rhombohedral RhLa2 (R-3m), -2.4% biaxial strain in the (0001) plane, other dimensions held / PBEsol (remark: doubtful: it relaxed to a cell whose proportions differ from the given one's by over 8%; without LO-TO splitting) / ω_max(Γ): 139 1/cm
9R-RuBaO3, +0.8% uniaxial strain along [0001] / r2SCAN / DOS near E_F (about ±0.4 eV): 0.586 states/eV per atom / elastic strain energy: 0.612 meV per atom / tension-positive uniaxial stress: 1.779 GPa
orthorhombic CoZnTi4N2 (Amm2) / WC / atomic volume: 11.8 A^3/atom
tetragonal ZnNiLa2C (P4/mmm) / HISS (remark: doubtful: a missing or small moment may come from starting with too little spin, or none) / DOS near E_F (about ±0.2 eV): 0.606 states/eV per atom
orthorhombic TiZr7C2N2 (Imm2) / PBEsol / incompressibility: 177 GPa
monoclinic Ca6S5Te (C2/m) / HSE06 / lowest optical-branch frequency at the BZ center (negative for an imaginary mode): 100.2 1/cm
monoclinic Pd2Rb4SeS3 (Cm) / HSE06 / formation energy per atom: -1.02 eV atom⁻¹
orthorhombic Pt5Mn (Cmmm) / PET-OMat-S (machine-learned potential) / isotropic shear modulus μ (Hill approximation): 62.18 GPa / modulus of elasticity (Hill average): 168.3 GPa / Poisson's ratio ν_H in the Hill approximation: 0.353 / longitudinal sound speed in the polycrystalline material: 3.836 km s⁻¹ / transverse wave speed c_T in a polycrystalline solid: 1.828 km s⁻¹ / θ_D from elastic constants: 246.4 K
tetragonal ordered CdSe0.5Te0.5 (P-4m2) / PBEsol on HSE06 bands+SOC / basal-plane μ_p at 300 K: 92.23 cm²/(V s) / out-of-plane (c-axis) hole mobility at 300 K: 57.96 cm²/(V s) / hole mobility parallel to the applied stress at 300 K: 57.96 cm²/(V s) / average hole mobility perpendicular to the stress at 300 K: 92.23 cm²/(V s)
ZrPdSn (F-43m), +2% biaxial strain in the (111) plane / SCAN0 / calculated band gap: 1.26 eV
rhombohedral WLuN3 (R3c) / PBEsol / atomic volume: 11.8 A^3/atom
orthorhombic K2O (Pnma) / r2SCAN+D4 / atomic volume: 19.6 A^3/atom; vs observed: K2O (Fm-3m): volume 22.22 Å³/atom (diffraction)
orthorhombic TiHf4Sc (Amm2), -1.2% biaxial strain in the (100) plane / WC / DOS near E_F (about ±0.2 eV): 0.766 states/eV per atom
trigonal InSrGeH (P3m1) / PBEsol / average electron effective mass: 0.24 m_0
Sn2P2Te5 (P-3m1) / sX-LDA (remark: doubtful: the gap is so narrow that the bands may be crossed or inverted) / calculated band gap: 0.14 eV
monoclinic TeSe2 (C2/m) / HSE06+D3(BJ) / calculated band gap: 1.06 eV
cubic NiAg (Pm-3m) / PBEsol / DOS near E_F (about ±0.2 eV): 1.654 states/eV per atom / avg. Fermi velocity v_F: 1.936 10⁵ m/s / spin polarization near the Fermi level: -49.04 % / isotropic shear modulus μ (Hill approximation): 33.19 GPa / modulus of elasticity (Hill average): 93.10 GPa / C11: 161.2 GPa
rhombohedral PtCaBr6 (R-3) / HSE06 / formation energy per atom: -1.04 eV atom⁻¹
tetragonal ZnMg2BeTe4 (P-42m) / r2SCAN+D3(BJ)-ATM / static dielectric constant ε_0: 8.5
orthorhombic SnCd4S5 (Imm2) / r2SCAN / formation energy per atom: -0.67 eV atom⁻¹
monoclinic Ti2PbO5 (C2), on the lattice of BaTi2O5 / HSE06 / calculated band gap: 3.80 eV
tetragonal ZrTe (P4/nmm), -1.2% biaxial strain in the (001) plane / rVV10 / lowest optical-branch frequency at the BZ center (negative for an imaginary mode): 70.10 1/cm
tetragonal Rb2SeCl4IBr (I4mm) / EV93 / direction-averaged optical dielectric constant: 3.751 / direction-averaged n(0): 1.937
rhombohedral Sc4S (R-3m) / MACE-MPA-0 (machine-learned potential) / formation energy per atom: -0.68 eV atom⁻¹
trigonal Al2Mo3Fe (P3m1) / r2SCAN (remark: not the ground state) / formation energy per atom: -0.09 eV atom⁻¹
monoclinic Te4O4Se3S (Cm) / LDA (remark: doubtful: it includes the strain energy of another functional's geometry) / energy relative to the composition-weighted average of TeOSe and TeOS in their P21/m forms: 2.424 meV per atom
trigonal Al2C (P-3m1) / PBEsol / atomic volume: 12.2 A^3/atom
tetragonal MgSr2Ba (P4mm), on the lattice of BaSr2Zn / r2SCAN / electron-phonon resistivity at 300 K: 56.6 micro-ohm cm
monoclinic Sn2HfO6 (Cm) / r2SCAN / lowest optical-branch frequency at the BZ center (negative for an imaginary mode): 104.3 1/cm / direction-averaged optical dielectric constant: 3.943 / direction-averaged n(0): 1.986
cubic GaCuRhTi (F-43m), on the lattice of TiRhCuSn / BEEF-vdW / lowest optical-branch frequency at the BZ center (negative for an imaginary mode): 63.95 1/cm
tetragonal Ga2ZrMg (P4/mmm) / PBEsol / electron-phonon resistivity at 300 K: 8.7 micro-ohm cm
tetragonal PbSn4Se5 (I4/m) / r2SCAN / lowest optical-branch frequency at the BZ center (negative for an imaginary mode): -54.08 1/cm